At the GGA-PBEsol level, NiAg$_2$ [Fmmm] shows an atomic volume of 14 Å^3/atom.

At the r²SCAN level, ordered CsYHgSe$_{0.5}$S$_{2.5}$ [Amm2] shows an atomic volume of 30 Å^3/atom.

According to AM05, rock-salt PbSe [Fm-3m] has an atomic volume of 29 Å^3/atom. As measured, it has a volume of 28.45 Å³/atom (120 K, diffraction).

According to r²SCAN, ordered Cs$_{1.5}$Rb$_{0.5}$O [R-3m] has an atomic volume of 33 Å^3/atom.

According to PET-OMAD-S (machine-learned potential), TiTaGe$_2$Si$_2$ [F222] has an atomic volume of 15 Å^3/atom.

According to GGA-PBEsol, Cu$_6$SbAsSe$_8$ [Amm2] has an atomic volume of 22 Å^3/atom.

According to GGA-PBEsol, zinc-blende InSb has an atomic volume of 35 Å^3/atom. Experimentally, InSb (F-43m) has a volume of 34.12 Å³/atom (diffraction).

At the rev-vdW-DF2 level, PbGe3STeSe2 [#6] shows an atomic volume of 25 Å^3/atom.